We ran GGA-PBEsol on C15 LuRh2 [Fd-3m] and found that its mass per unit volume is 12.62 g/cm3, its ⟨dNN⟩ is 2.757 Å, its lattice parameter a is 7.373 Å and its average Rh-site bond length (6 nearest neighbors) is 2.607 Å. In the lab, it shows a = 7.355 Å (diffraction).

When trigonal ordered Ga₀.₅Al₀.₅As [P3m1] (under 2 GPa) is calculated with GGA-PBEsol, the calculated smallest direct gap is 0.838 eV.